{"formula": "Ca2ZnSi", "sg": "Amm2", "xc": "DFT (r2SCAN)", "shear modulus [GPa]": 32, "Young's modulus [GPa]": 77}
{"formula": "Ti2Si", "sg": "I4/mcm", "xc": "r²SCAN with the coupling to phonons", "Sommerfeld coefficient γ in r2SCAN, with any correction for spin-orbit coupling [mJ/(mol K²)]": 3.66}
{"formula": "Sc5Rh4Si6", "sg": "Immm", "case": "(012) slab", "xc": "r²SCAN+rVV10", "work function [eV]": 4.1}
{"formula": "Bi6TiO8(PO4)2", "sg": "C2", "xc": "r²SCAN+rVV10", "volume [Å³ per atom]": 13}
{"formula": "ordered In1.5Al0.5O3", "sg": "R-3", "xc": "a model fitted to full electron-phonon transport (PBEsol, on bands fitted to HSE06's)", "best power factor with holes, as a mean over directions, by a model fitted to full matrix elements [μW/(cm K²)]": 7.7}
{"formula": "Tl2MgSiTe4", "sg": "I-42m", "xc": "hybrid DFT (HSE06)", "calculated band gap [eV]": 1.1}
{"formula": "InS", "sg": "P63/mmc", "case": "gap: HSE06, wavelength: 589, thickness: 500", "xc": "r²SCAN with spin-orbit coupling, by independent particles and with the shift to HSE06's gap, at long wavelengths", "long-wave refractive index by independent particles with spin-orbit coupling": 2.55, "long-wave birefringence by independent particles with spin-orbit coupling": 0.128}
{"formula": "SmOF", "sg": "R-3m", "xc": "DFT (r2SCAN)", "highest vibration at Γ, without the longitudinal shift [cm⁻¹]": 473, "strongest Raman line between 120 and 400 cm⁻¹ [cm⁻¹]": 190, "scattering efficiency of the strongest Raman line between 120 and 400 cm⁻¹ [10⁻⁹ per cm and steradian]": 36.2, "share of the strongest Raman line between 120 and 400 cm⁻¹ in the spectrum's area [%]": 13, "scattering efficiency of all the Raman lines between 120 and 400 cm⁻¹, longitudinal ones aside [10⁻⁹ per cm and steradian]": 58.5}
{"formula": "YCu2Te3", "sg": "C2/m", "xc": "DFT (r2SCAN)", "formation energy [eV per atom]": -0.7}
{"formula": "Mg4SiS6", "sg": "Cc", "xc": "Boltzmann transport at a constant relaxation time (r²SCAN's bands fitted to HSE06's, with spin-orbit coupling)", "ratio of the best axis's peak power factor with electrons at 600 K to the worst axis's at that doping": 1.1, "ratio of the best axis's peak power factor with holes at 600 K to the worst axis's at that doping": 69.2, "complexity factor with 10²¹ holes per cm³ at 600 K": 1.4}
{"formula": "CuBeGaSe3", "sg": "Cc", "xc": "DD-RSH-CAM with spin-orbit coupling", "calculated band gap [eV]": 2.3}
{"formula": "LaYMn4Si4", "sg": "P4/mmm", "case": "(001) surface", "xc": "DFT (r2SCAN)", "work function [eV]": 2.1}
{"formula": "zinc monosulfide (ZnS)", "sg": "P6222", "lab value": "ZnS (F-43m): highest zone-centre phonon 277 cm⁻¹ (Raman scattering at room temperature)", "xc": "r²SCAN+D3", "strongest Raman line above 50 cm⁻¹ [cm⁻¹]": 341, "scattering efficiency of the strongest Raman line above 50 cm⁻¹ [10⁻⁹ per cm and steradian]": 139.2, "scattering efficiency of all the Raman lines above 50 cm⁻¹, longitudinal ones aside [10⁻⁹ per cm and steradian]": 258.7, "share of the strongest Raman line in the spectrum's area [%]": 54, "highest vibration at Γ, without the longitudinal shift [cm⁻¹]": 341}
{"formula": "Y2Au2In", "sg": "P4/mbm", "xc": "Meep, on r²SCAN", "contrast of the mask's dense lines [%]": 95.9, "mask's difference in best focus between two pitches [nm]": 8.6}
{"formula": "RbLuZnSe3", "sg": "Cmcm", "xc": "r²SCAN+rVV10", "formation energy [eV per atom]": -1.6}
{"formula": "Mn3SnC", "sg": "Pm-3m", "case": "j: 0.3, double counting: fixed, bands: r2scan, kelvin: 600", "xc": "r²SCAN+DMFT at 600 K with J = 0.3 eV and a fixed double counting", "resistivity's change with a tenth of the assumed scattering rate [%]": 46}
{"formula": "YPd3Se4", "sg": "Pm-3n", "xc": "DFT (r2SCAN)", "volume [Å³ per atom]": 21}
{"formula": "Mg6Cu16Si7", "sg": "Fm-3m", "xc": "r²SCAN, Reuss's bound at 300 K", "Reuss bulk modulus at 300 K by r2SCAN [GPa]": 114.1}
{"formula": "RbSbTeO6", "sg": "Imma", "xc": "DFT (r2SCAN)", "volume [Å³ per atom]": 15}
{"formula": "CeRu2Si2", "sg": "I4/mmm", "xc": "r²SCAN+rVV10, from the Fermi surface", "mean plasma frequency [eV]": 3.31}
{"formula": "Li2WS4", "sg": "P-42m", "xc": "PBEsol, with the gap widened to HSE06's", "electronic permittivity with the gap widened to HSE06's": 3.2, "static permittivity with the gap widened to HSE06's": 4.0}
{"formula": "Ca3MgSe4", "sg": "P4/mmm", "xc": "r²SCAN+rVV10", "formation energy [eV per atom]": -2.1}
{"formula": "Rh2InAs", "sg": "P21/c", "xc": "phonons alone in r²SCAN, at 300 K", "mean free path of electrons at 300 K in r2SCAN, with any correction for spin-orbit coupling [nm]": 6.1, "phonon-limited resistivity at 300 K in r2SCAN, with any correction for spin-orbit coupling [μΩ cm]": 35.85}
{"formula": "magnesium orthotellurate (Mg3TeO6)", "sg": "R-3", "case": "temperature: 300, mass of: Mg, mass: 164.9", "xc": "Boltzmann equation in r²SCAN, with Mg's mass set to 164.9", "share of the lattice thermal conductivity that is tunnelling between modes at 300 K by the Boltzmann equation in r2SCAN, with one element's mass changed [%]": 5.00, "share of the heat-carrying phonons' scattering that is by four-phonon collisions at 300 K by the Boltzmann equation in r2SCAN, with one element's mass changed [%]": 8.0, "free path beyond which half of the heat is carried at 300 K by the Boltzmann equation in r2SCAN, with one element's mass changed [nm]": 85.5, "lattice thermal conductivity along a at 300 K by the Boltzmann equation in r2SCAN, with one element's mass changed [W/(m K)]": 6.80, "lattice thermal conductivity along b at 300 K by the Boltzmann equation in r2SCAN, with one element's mass changed [W/(m K)]": 6.80, "lattice thermal conductivity along c at 300 K by the Boltzmann equation in r2SCAN, with one element's mass changed [W/(m K)]": 6.07}
{"formula": "Gd5Te7", "sg": "C2/m", "xc": "DFT (r2SCAN)", "formation energy [eV per atom]": -1.6}
{"formula": "Y2Se2S", "sg": "Immm", "xc": "DFT (r2SCAN)", "net magnetic moment [μB per atom]": 0.0}
{"formula": "ZnAl2GeN4", "sg": "Pmn21", "xc": "DFT (r2SCAN)", "least principal strain coefficient in a field along the polar axis [pC/N]": -1.6, "largest coupling of a shear thickness vibration [%]": 3.0, "largest transverse coefficient e31,f of a clamped film [C/m²]": 0.72, "largest harvesting figure e31,f²/ε [GPa]": 5.9}
{"formula": "ordered BeSn0.5Ge0.5P2", "sg": "I-4", "xc": "DFT (r2SCAN)", "lattice thermal conductivity along a at 300 K by the Boltzmann equation in r2SCAN [W/(m K)]": 41.29, "lattice thermal conductivity along b at 300 K by the Boltzmann equation in r2SCAN [W/(m K)]": 41.29, "lattice thermal conductivity along c at 300 K by the Boltzmann equation in r2SCAN [W/(m K)]": 35.73, "free path beyond which half of the heat is carried at 300 K by the Boltzmann equation in r2SCAN [nm]": 417.3, "mean lattice thermal conductivity with one isotope of each element at 300 K by the Boltzmann equation in r2SCAN [W/(m K)]": 46.92, "share of the heat-carrying phonons' scattering that is by four-phonon collisions at 300 K by the Boltzmann equation in r2SCAN [%]": 5.4}
{"formula": "TmPtGe2", "sg": "Immm", "case": "compare: mixture", "xc": "LDA against the same mixture relaxed again", "energy in LDA above the mixture of its competing phases [meV per atom]": 5}
{"formula": "KTlSe", "sg": "P21/m", "xc": "Meep, on r²SCAN with the gap of HSE06", "wire-grid extinction ratio at 193 nm [dB]": 12.5, "wire-grid transmittance at 193 nm [%]": 24}
{"formula": "TiW7", "sg": "R-3m", "case": "(01-15) slab", "xc": "r²SCAN+rVV10", "work function [eV]": 4.4}
{"formula": "HfZr3N2", "sg": "Amm2", "case": "(010) surface", "xc": "DFT (r2SCAN)", "surface energy [J/m²]": 2.2}